Simulation summary

Crystal, Symmetry, Case, measured, Method, Remark, Result
CuTc4Ti5, P4/mmm, -, -, r2SCAN, -, net magnetic moment μ 0.00 μB/atom
Ag2SiS3, P21/c, -, -, r2SCAN, -, average volume per atom 21.5 Å3/atom
HgCu2SiSe2S2, C2, -, -, HSE06, -, calculated band gap Eg 1.20 eV
Fe7Sc3B2, R-3m, (11-20) surface, -, r2SCAN, -, specific surface energy 2.44 J/m²
MnFeB3, Cmcm, (111) surface, -, r2SCAN, -, specific surface energy 1.93 J/m²
FeMnY2O6, P21/c, -, -, r2SCAN, -, bulk modulus B 175 GPa
Ti2V3C4, C2/m, (010) surface, -, r2SCAN, -, workfunction 3.95 eV
Hf3S4, Cmmm, -, -, r2SCAN, -, average volume per atom 18.9 Å3/atom
Tl2HfS3, P21/m, -, -, r2SCAN, -, net magnetic moment μ 0.00 μB/atom
chlorine trifluoride, Pnma, -, -, diffusion Monte Carlo on cohesion (with LDA's fixed nodes), -, diffusion Monte Carlo cohesive energy 1.47 eV per atom
FeCo4Ga5, P4/mmm, -, -, r2SCAN, -, rigidity modulus 86 GPa; modulus of elasticity 220 GPa
SiC4H8Br4, P-421c, -, -, "diffusion Monte Carlo on cohesion (with LDA's fixed nodes, against r2SCAN)", -, diffusion Monte Carlo correction to the cohesive energy 0.04 eV per atom
CuInTeS, Cc, "light: 638, lifetime: 1, gap: HSE06, bands: semilocal", -, AMSET (on r2SCAN's bands), -, electron mobility in the cell 1303.5 cm² V⁻¹ s⁻¹; hole mobility μp in the solar cell 52.9 cm² V⁻¹ s⁻¹
BaSb2Se4, P21/c, -, -, HSE06, -, calculated band gap Eg 1.73 eV
cubic caesium calcium chloride, -, -, density 2.9 g/cm³, r2SCAN+rVV10, -, calculated density 3.00 g/cm³; decomposition energy (negative if stable) -19 meV atom⁻¹; atomisation energy per atom 4.08 eV per atom
VCrO3, R3c, -, -, r2SCAN+U, -, ε at σ_max in tension 24 %; ideal tensile strength along the c axis 59.9 GPa
Bi2Si3O9, P63/m, -, -, r2SCAN, -, rigidity modulus 46 GPa; modulus of elasticity 109 GPa
antifluorite Mg2Ge, Fm-3m, "light: 638, lifetime: 1, gap: G0W0, bands: semilocal", -, "a photovoltaic cell's simulation (drift-diffusion, with G0W0's gap and AMSET on r2SCAN's bands)", -, ηPV (638 nm laser illumination) 4.48 %; open-circuit voltage under 638 nm laser illumination 0.20 V; Jsc/Pin (638 nm laser) 434 mA/W; fill factor under 638 nm laser illumination 53 %
Nb3Au2, I4/mmm, -, -, r2SCAN, -, formation energy -0.19 eV per atom
Cs2Ca2TeO6, C2/m, -, -, HSE06, -, calculated direct gap Eg^dir 4.67 eV
SrPdSb, P-6m2, -, -, r2SCAN, -, average volume per atom 27.3 Å3/atom
NiK2O2, I4/mmm, -, -, HSE06, -, calculated direct gap Eg^dir 4.12 eV; calculated density 2.78 g/cm³; decomposition energy (negative if stable) -66 meV atom⁻¹
TaNbO4, I41, -, -, r2SCAN, -, average volume per atom 11.7 Å3/atom
chromium tritelluride, P21/c, -, -, r2SCAN, the magnetic order is undecided, maximum magnetic moment on an individual atom 3.15 μ_B; μ0M 0.28 T; energy of the lowest non-ferromagnetic order relative to the ferromagnetic state -1 meV per magnetic atom
Fe12Li2P7, P-6, -, -, r2SCAN, -, calculated density 5.94 g/cm³; decomposition energy (negative if stable) 17 meV atom⁻¹; atomisation energy per atom 4.33 eV per atom; density of states at the Fermi level 0.39 per eV per atom
LaIr2Ga3, Cmcm, (010) surface, -, r2SCAN, -, workfunction 3.76 eV
tellurium, P3121, -, bulk modulus 23.3 GPa (298 K), r2SCAN, -, bulk modulus B 16 GPa
zinc-blende ZnSe, F-43m, -, volume 22.76 Å³/atom (diffraction), r2SCAN, -, average volume per atom 22.8 Å3/atom
GaKTe2, I-42d, -, -, the RPA on a second structure type (on r2SCAN's orbitals), -, "random phase approximation (RPA) energy difference, α-NaFeO2-type minus given structure 192 meV atom⁻¹; absolute RPA energy difference from the α-NaFeO2-type structure 192 meV atom⁻¹"
spinel cadmium aluminum oxide, Fd-3m, (100) surface, -, r2SCAN, may be polar, specific surface energy 1.84 J/m²
MgZn2Se3, Cc, -, -, r2SCAN+rVV10, -, rigidity modulus 24 GPa; modulus of elasticity 64 GPa
YAsTe, Pnma, (101) surface, -, r2SCAN, -, E_vac − E_VBM 4.28 eV